Computed values

## Cs2LaYZn2Te6 (C2/m), +1% uniaxial strain along [001]
DFT-PBE results
a-axis lattice constant: 17.25 angstrom
cell length b: 4.514 angstrom
c lattice constant: 12.11 angstrom
volumetric mass density: 4.896 g cm⁻³
average distance from each atom to its closest neighbor: 2.979 angstrom
shortest center-to-vertex distance in the Zn coordination polyhedron: 2.666 angstrom

## tetragonal LuYAl2O6 (P4/mmm), pressurized to 20 GPa
DFT-PBEsol results
a-axis lattice constant: 3.582 angstrom
c lattice constant: 7.164 angstrom
volumetric mass density: 7.476 g cm⁻³
average distance from each atom to its closest neighbor: 1.939 angstrom
average distance from the Lu site to its 12 nearest neighbors: 2.532 angstrom

## trigonal InGa2Al3N6 (P3m1), uniaxial [0001] strain of -3%
DFT-PBEsol results
a-axis lattice constant: 3.222 angstrom
c lattice constant: 15.18 angstrom
volumetric mass density: 5.099 g cm⁻³
average distance from each atom to its closest neighbor: 1.910 angstrom
shortest center-to-vertex distance in the N coordination polyhedron: 1.856 angstrom
longest N–neighbour distance in the first coordination sphere: 2.151 angstrom

## monoclinic Pd4GeSi (C2/m)
DFT-PBEsol results
a-axis lattice constant: 7.197 angstrom
cell length b: 3.937 angstrom
c lattice constant: 7.176 angstrom
volumetric mass density: 9.328 g cm⁻³
average distance from each atom to its closest neighbor: 2.445 angstrom
conventional unit cell angle β: 112.8 deg

## AgInI2 (I4/mcm)
DFT-r2SCAN results
a-axis lattice constant: 8.411 angstrom
c lattice constant: 7.670 angstrom
volumetric mass density: 5.833 g cm⁻³
average distance from each atom to its closest neighbor: 3.067 angstrom
shortest center-to-vertex distance in the In coordination polyhedron: 3.634 angstrom
longest In–neighbour distance in the first coordination sphere: 4.205 angstrom

## rhombohedral InAl4P3As2 (R3m)
DFT-PBE results
a-axis lattice constant: 4.019 angstrom
c lattice constant: 49.24 angstrom
volumetric mass density: 3.366 g cm⁻³
average distance from each atom to its closest neighbor: 2.418 angstrom
shortest center-to-vertex distance in the As coordination polyhedron: 2.467 angstrom
longest As–neighbour distance in the first coordination sphere: 2.659 angstrom

## tetragonal GaN5O14 (I-4)
r2SCAN+D3(BJ) results
a-axis lattice constant: 9.187 angstrom
c lattice constant: 5.750 angstrom
volumetric mass density: 2.489 g cm⁻³
average distance from each atom to its closest neighbor: 1.266 angstrom
shortest center-to-vertex distance in the O coordination polyhedron: 1.132 angstrom
longest O–neighbour distance in the first coordination sphere: 1.343 angstrom
experiment: a = 9.277, c = 6.115 Å (single crystal, 298 K, single-crystal X-ray diffraction)

## Mg3Cd3Zn2O8 (Pmm2), -3% biaxial strain in the (001) plane
DFT-r2SCAN results
a-axis lattice constant: 3.011 angstrom
cell length b: 8.614 angstrom
c lattice constant: 6.515 angstrom
volumetric mass density: 6.574 g cm⁻³
average distance from each atom to its closest neighbor: 2.093 angstrom
shortest center-to-vertex distance in the Mg coordination polyhedron: 2.057 angstrom

## spinel Y2CdS4 (Fd-3m)
DFT-r2SCAN results
a-axis lattice constant: 11.25 angstrom
volumetric mass density: 3.905 g cm⁻³
average distance from each atom to its closest neighbor: 2.617 angstrom
shortest center-to-vertex distance in the Cd coordination polyhedron: 2.569 angstrom
longest Cd–neighbour distance in the first coordination sphere: 2.569 angstrom
experiment: a = 11.216 Å (experimental value from ICSD), density = 3.94 g/cm³ (spinel, calculated from X-ray cell)

## hexagonal Co2NiAs3 (P6_3/mcm)
DFT-PBE results
a-axis lattice constant: 6.220 angstrom
c lattice constant: 5.013 angstrom

## CuAlCl4 (P-42c)
DFT-PBEsol results
a-axis lattice constant: 5.408 angstrom
c lattice constant: 9.872 angstrom
volumetric mass density: 2.672 g cm⁻³
average distance from each atom to its closest neighbor: 2.181 angstrom
experiment: a = 5.441, c = 10.113 Å (single crystal, single-crystal X-ray diffraction)

## Ti5CN4 (R-3m), -3% biaxial strain in the (11-20) plane
DFT-PBEsol results
a-axis lattice constant: 2.934 angstrom
c lattice constant: 35.52 angstrom
volumetric mass density: 5.644 g cm⁻³
average distance from each atom to its closest neighbor: 2.045 angstrom
shortest center-to-vertex distance in the C coordination polyhedron: 2.057 angstrom
longest C–neighbour distance in the first coordination sphere: 2.102 angstrom